Computed values

compound  symmetry  case  method  result  measured
Y<sub>3</sub>NiSi<sub>2</sub>  Pnma  -  PBE  volume 21.8 Å³ per atom  -
Ta<sub>3</sub>VO<sub>8</sub>  P2/m  (001) plane strained biaxially by +2%  CHGNet 0.3.0 (machine-learned potential)  energy relative to the unstrained structure 3.213 meV atom⁻¹; mean in-plane stress σ<sub>∥</sub> (positive = tensile) 2.068 GPa  -
AuMnP  P-62m  at the lattice parameters of CuMnP  PBEsol  total magnetic moment per atom 0.44 Bohr magnetons per atom  -
cubic barium tin oxide  -  -  PBE  theoretical bandgap energy 0.94 eV  band gap = 3.1 eV (perovskite)
CdZn<sub>4</sub>S<sub>4</sub>Se  R3m  -3.6% [11-20] uniaxial strain, lateral dimensions fixed  Stillinger-Weber (force field)  energy relative to the unstrained structure 10.71 meV atom⁻¹; uniaxial normal stress (compression negative) -4.648 GPa  -
In<sub>5</sub>AlP<sub>6</sub>  Cm  -  PBEsol  orientationally averaged effective hole mass (harmonic average) 0.174 mₑ  -
ScTaCl<sub>8</sub>  P2  shear strain of +2.25% between the [010] and [100] directions  r2SCANh  theoretical bandgap energy 3.04 eV  -
cobalt disilicide  Cmce  -  SevenNet-0 (machine-learned potential)  volume 12.7 Å³ per atom  CoSi2 (Fm-3m): volume = 12.87 Å³/atom (diffraction)
ordered In<sub>0.75</sub>Al<sub>0.25</sub>P  P3m1  -  MACE-MPA-0+D3(BJ) (machine-learned potential)  volume 24.4 Å³ per atom  -
antimony tritelluride  R-3m  (0001) plane strained biaxially by -1%  PBEsol+D3  energy relative to the unstrained structure 1.641 meV atom⁻¹; mean in-plane stress σ<sub>∥</sub> (positive = tensile) -0.794 GPa  -
hexagonal yttrium(III) oxide  P-3m1  -  LDA  one-third of the trace of the high-frequency dielectric tensor 4.483; directionally averaged long-wavelength refractive index 2.117; double refraction (n<sub>e</sub> − n<sub>o</sub>) -0.042  Y2O3 (Ia-3): electronic permittivity = 3.64; Y2O3 (bixbyite, Ia-3): refractive index = 1.8892 (at 1000 nm)
W<sub>3</sub>Ta<sub>3</sub>PtAg  Pmmm  (001) plane strained biaxially by -2.25%  vdW-DF  D(E) averaged from about 0.2 eV below to about 0.2 eV above E<sub>F</sub> 0.846 states/eV per atom  -
cementite (triiron carbide)  -  ε_[001] = -1%, uniaxial  RPBE  total magnetic moment per atom 1.44 Bohr magnetons per atom  unstrained Fe3C (cementite, Pnma): saturation moment per atom = 1.2 μB (291 K, average per Fe atom at 18 C)
Cd<sub>2</sub>PbSSe<sub>2</sub>  I-4m2  at the lattice parameters of Cd<sub>2</sub>HgSSe<sub>2</sub>  PBE  theoretical bandgap energy 1.08 eV  -
SiGe  P-3m1  -2.4% biaxial strain in the (0001) plane  PBEsol  unit-cell edge length a 3.822 Å; unit-cell edge length c 13.03 Å; ρ 4.058 g cm⁻³; mean NN distance 2.364 Å; shortest Ge–neighbor distance in the first coordination shell 2.365 Å; longest Ge–neighbour distance in the first coordination sphere 2.453 Å  -
Ba<sub>3</sub>HfTi<sub>2</sub>O<sub>9</sub>  P4/mmm  -  PBE+U  volume 13.8 Å³ per atom  -